DFT results

Calculations on anticotunnite lithium oxide (-3% biaxial strain parallel to (100)) with HSE06 yield a cell volume per atom of 7.2 Å³/atom. Experimentally, unstrained Li2O (Fm-3m) has a volume of 8.22 Å³/atom (diffraction).

Calculations on Pb7S3Se3Te (R3m) with PBEsol yield a cell volume per atom of 27.9 Å³/atom.

With vdW-DF-cx, we obtain for WZ indium phosphide a cell volume per atom of 26.2 Å³/atom. Measurements on InP (F-43m) find a volume of 25.03 Å³/atom (diffraction).

With PBEsol, we obtain for MnAg₂F₆ (C2/m, #12) a cell volume per atom of 13.5 Å³/atom.

With HSE06, we obtain for Ba3La6CoIr2 (P-31m) a cell volume per atom of 39.8 Å³/atom.

Calculations on Pu₄SeS₃ (Pm3̄m, #221) (+2.4% biaxial strain parallel to (001)) with PBEsol yield a cell volume per atom of 22.7 Å³/atom.

With MACE-MPA-0 (machine-learned potential), we obtain for HgK₂SiSSe₃ (Cm, #8) a cell volume per atom of 30.5 Å³/atom.

With PBEsol, we obtain for Cu₂AgRu (P2/m, #10) a cell volume per atom of 13.4 Å³/atom.

With N12, we obtain for InAu₃Sb₂ (Cmcm, #63) (+1% [100] uniaxial strain) a cell volume per atom of 23.0 Å³/atom.

Calculations on Cu₂BeSiSe₄ (Fmm2, #42) with SevenNet-0 (machine-learned potential) yield a cell volume per atom of 20.1 Å³/atom.

Calculations on TaZnGa2 (P4/mmm) with r2SCAN yield a cell volume per atom of 15.3 Å³/atom.

With PBEsol, we obtain for niobium gallium carbide MAX phase (P6₃/mmc, #194) (+0.8% [112̄0] uniaxial strain) a cell volume per atom of 14.2 Å³/atom.

Calculations on NiAs-type BeTe (P63/mmc) (at 20 GPa) with WC yield a cell volume per atom of 15.6 Å³/atom.

With PET-OMat-S (machine-learned potential), we obtain for SiGe (P3m1) a cell volume per atom of 22.0 Å³/atom.

Calculations on UBi2O6 (P-3m1) (+3% biaxial strain in the (0001) plane) with PBEsol+SOC yield a cell volume per atom of 14.1 Å³/atom.

With PBEsol, we obtain for PbCuSc (P6̄2m, #189) (+1.6% biaxial strain parallel to (101̄0)) a cell volume per atom of 19.8 Å³/atom.

Calculations on PbTi₄C₃ (P6₃/mmc, #194) with r2SCAN yield a cell volume per atom of 12.8 Å³/atom.

With SevenNet-l3i5+D3(BJ) (machine-learned potential), we obtain for weberite CrNiNa₂F₇ (-1.5% biaxial strain parallel to (001)) a cell volume per atom of 12.5 Å³/atom. Measurements on unstrained CrNiNa2F7 (Imma) find a volume of 12.37 Å³/atom (diffraction).

With PBEsol, we obtain for VNb3C2N2 (P3m1) a cell volume per atom of 10.4 Å³/atom.

Calculations on C₆H₈N₂O₂ (P2₁/c, #14) (P = 0.5 GPa) with r²SCAN+D3(BJ) yield a cell volume per atom of 8.2 Å³/atom. Experimentally, C6H8N2O2 (P21/c) at ambient pressure has a volume of 9.31 Å³/atom (293 K, diffraction).

With EAM (force field), we obtain for Fe2PtNi9 (P4/mmm) a cell volume per atom of 11.2 Å³/atom.

With MACE-MPA-0 (machine-learned potential), we obtain for Al₂FeSr (Cmcm, #63) (remark: not the ground state) a cell volume per atom of 21.2 Å³/atom.

With PET-OMat-S (machine-learned potential), we obtain for Pd₂FeSe₂ (Ibam, #72) (-0.8% [010] uniaxial strain) a cell volume per atom of 16.1 Å³/atom.

Calculations on Ba₂GeS₃ (C2/c, #15) with SevenNet-l3i5 (machine-learned potential) yield a cell volume per atom of 30.0 Å³/atom.

Calculations on Au₃Zr (Pmmn, #59) (+1.5% biaxial strain parallel to (010)) with PBEsol yield a cell volume per atom of 18.0 Å³/atom.

With HSE06, we obtain for TiCr2AlC2 (P63/mmc) (remark: doubtful) a cell volume per atom of 11.5 Å³/atom.

Calculations on ScYCs₂S₄ (P3̄m1, #164) with r2SCAN yield a cell volume per atom of 27.6 Å³/atom.

With HSE06, we obtain for ZnRuY₂C (P4/mmm, #123) a cell volume per atom of 18.9 Å³/atom.

Calculations on Al₃Cu₂Ag (P3̄m1, #164) with EAM (force field) yield a cell volume per atom of 15.5 Å³/atom.

With SevenNet-l3i5 (machine-learned potential), we obtain for Co4PtNi4 (I4/mmm) (-2.4% uniaxial strain along [100]) a cell volume per atom of 11.3 Å³/atom.

Calculations on CaPdCl4 (I4/mcm) with optPBE-vdW yield a cell volume per atom of 23.9 Å³/atom.

With r²SCAN+D3(BJ), we obtain for α-oxygen (O) (input structure in space group C2/m) a cell volume per atom of 17.8 Å³/atom.